{"formula": "ScMnGe", "sg": "P4/nmm", "xc": "r2SCAN", "formation energy [eV/atom]": -0.68}
{"formula": "Cu3BrI2", "sg": "Imm2", "xc": "GFN1-xTB (tight binding)", "calculated smallest direct gap [eV]": 2.463}
{"formula": "B20 manganese monosilicide", "sg": "P213", "experimental value": "saturation moment per atom = 0.2 μB (B20, spontaneous moment per Mn; helimagnetic in zero field)", "xc": "PBEsol", "net magnetic moment [μB/atom]": 0.45}
{"formula": "Ag8Ni", "sg": "I4/mmm", "case": "under biaxial strain of -1.5% in the (001) plane", "xc": "r²SCAN+rVV10", "volume [Å³/atom]": 16.1}
{"formula": "1T-silicon ditelluride", "sg": "P-3m1", "xc": "r²SCAN+D4", "density of states within about 0.2 eV of the Fermi level [states/eV per atom]": 0.421, "mean Fermi velocity [10⁵ m/s]": 4.993}
{"formula": "CO2 (carbon dioxide)", "sg": "Pnma", "case": "under 1 GPa", "experimental value": "CO2 (Pa-3) at ambient pressure: volume = 14.82 Å³/atom (150 K, diffraction)", "xc": "rVV10", "volume [Å³/atom]": 13.0}
{"formula": "CoNi", "sg": "Pmma", "case": "under 20 GPa", "xc": "PBEsol", "lattice constant a [Å]": 3.888, "lattice constant b [Å]": 2.381, "lattice constant c [Å]": 4.188, "density [g/cm³]": 10.08, "mean distance to the nearest neighbour [Å]": 2.370}
{"formula": "Rb2CrCl2Br2", "sg": "I4/mmm", "xc": "SevenNet-l3i5 (machine-learned potential)", "volume [Å³/atom]": 31.6}
{"formula": "Zr2PtNi3In2", "sg": "P-4m2", "xc": "SevenNet-0 (machine-learned potential)", "remark": "doubtful: it relaxed to a cell whose proportions differ from the given one's by over 8%; without LO-TO splitting", "highest zone-center phonon frequency [cm-1]": 182}
{"formula": "KMgBiI6", "sg": "P312", "xc": "r²SCANh", "calculated smallest direct gap [eV]": 3.740}
{"formula": "Hg2BeSTe2", "sg": "I-4m2", "xc": "optPBE-vdW", "elastic constant C44 [GPa]": 21.73, "Poisson's ratio (Hill average)": 0.335, "longitudinal speed of sound in a polycrystal [km/s]": 3.157, "transverse speed of sound in a polycrystal [km/s]": 1.575, "elastic Debye temperature [K]": 171.3}
{"formula": "SiC (silicon carbide)", "sg": "P3m1", "experimental value": "SiC (3C, F-43m): Debye temperature = 1200 K (quoted as acoustic-phonon Debye temperature, approximate); SiC (phase not stated): Poisson's ratio = 0.14 (ceramic grade SiC-2), longitudinal speed of sound = 11.73 km/s (ultrasonic), transverse speed of sound = 7.2 km/s (ceramic, armour-grade tile, density 3.155 g/cm3, ultrasonic)", "xc": "PET-OMat-S (machine-learned potential)", "elastic constant C44 [GPa]": 128.0, "Poisson's ratio (Hill average)": 0.153, "longitudinal speed of sound in a polycrystal [km/s]": 11.69, "transverse speed of sound in a polycrystal [km/s]": 7.481, "elastic Debye temperature [K]": 1106}